Computed values

Q: What does r2SCAN+rVV10 give for TiZrBa$_{2}$O$_{6}$ (#99)?
A: The calculated E$_{g}$ (direct) is 2.909 eV.

Task: estimate the HSE06@PBE result for a two-dimensional (2D) nanosheet of BiSbI$_{6}$.
Answer: calculated E$_{g}$ (direct) 3.114 eV

Q: What does GW (G0W0@PBE) give for lanthanum yttrium oxide (#156)?
A: The calculated E$_{g}$ (direct) is 6.124 eV.

Task: estimate the HSEsol result for cadmium sulfide (#186) (at 12 GPa).
Answer: calculated E$_{g}$ (direct) 2.436 eV
In the lab, CdS (sphalerite, F-43m) at ambient pressure shows a band gap of 2.4 eV.

Q: What does PBE give for TiSnBa$_{2}$O$_{6}$ (#38) (+1% biaxial strain in the (001) plane, other dimensions held)?
A: The calculated E$_{g}$ (direct) is 2.538 eV.

Task: estimate the HSE06@PBE result for CdZnBe$_{2}$O$_{4}$ (#6) (-1.5% uniaxial strain along [100]).
Answer: calculated E$_{g}$ (direct) 3.091 eV

Q: What does PBE0 give for AgCuHgI4 (P222)?
A: The calculated E$_{g}$ (direct) is 1.680 eV.

Q: What does PBEsol give for GaLu$_{3}$O$_{6}$ (#146) (on the lattice of In3GaO6)?
A: The calculated E$_{g}$ (direct) is 3.728 eV.

Q: What does PBEsol give for GaInN$_{2}$ (#156) (remark: doubtful: the gap is so narrow that the bands may be crossed or inverted)?
A: The calculated E$_{g}$ (direct) is 0.091 eV.
Experimentally, In0.5Ga0.5N (alloy, wurtzite, P63mc) has a band gap of 1.75 eV (film, 295 K, optical absorption).

Q: What does LDA give for Ge$_{3}$Br$_{2}$I$_{4}$ (#164) (-2% biaxial strain in the (0001) plane)?
A: The calculated E$_{g}$ (direct) is 1.032 eV.

Q: What does HSE06@PBE give for Si$_{3}$GeSn$_{2}$ (#119) (at 3 GPa)?
A: The calculated E$_{g}$ (direct) is 0.813 eV.

Task: estimate the PBE result for a two-dimensional (2D) nanosheet of GeBi$_{2}$Se$_{2}$Te$_{2}$ (remark: doubtful: the gap is so narrow that the bands may be crossed or inverted).
Answer: calculated E$_{g}$ (direct) 0.364 eV

Task: estimate the HSE06 result for PbTiSr$_{2}$O$_{6}$ (#123).
Answer: calculated E$_{g}$ (direct) 2.417 eV

Task: estimate the PBE0@PBE result for Ge$_{3}$SiO$_{8}$ (#65) (+0.5% biaxial strain in the (100) plane).
Answer: calculated E$_{g}$ (direct) 4.335 eV

Q: What does HSE06@PBE give for Mg2CdCaSe4 (Cm) (on the lattice of Mg2CdCaS4)?
A: The calculated E$_{g}$ (direct) is 2.813 eV.

Q: What does HSE06@PBE give for Ga$_{6}$P$_{5}$As (#8)?
A: The calculated E$_{g}$ (direct) is 1.687 eV.

Q: What does HSE06@PBE give for calcium nitride chloride (#166) (-2% uniaxial strain along [0001])?
A: The calculated E$_{g}$ (direct) is 3.634 eV.

Q: What does HSE06@PBE give for Mg$_{4}$S$_{2}$SeTe (#156) (-4.5% biaxial strain in the (0001) plane, other dimensions held)?
A: The calculated E$_{g}$ (direct) is 1.957 eV.

Q: What does PBE0 give for HfGeSi$_{4}$N$_{8}$ (#82)?
A: The calculated E$_{g}$ (direct) is 4.432 eV.

Q: What does PBE+D3(BJ) give for BiPN$_{2}$Cl$_{4}$ (#8)?
A: The calculated E$_{g}$ (direct) is 1.005 eV.

Task: estimate the HSE06@PBE result for a two-dimensional (2D) nanosheet of bismuth telluride.
Answer: calculated E$_{g}$ (direct) 1.592 eV

Task: estimate the PBE result for titanium dioxide (#155).
Answer: calculated E$_{g}$ (direct) 3.744 eV
In the lab, TiO2 (anatase, I41/amd) shows a smallest direct gap of 3.5 eV.

Q: What does PBE+D3(BJ) give for CsHSO4 (P21/c) (-0.5% biaxial strain in the (100) plane)?
A: The calculated E$_{g}$ (direct) is 5.737 eV.

Q: What does LDA give for In2GaAlO6 (Cm) (+3% biaxial strain parallel to (001))?
A: The calculated E$_{g}$ (direct) is 0.983 eV.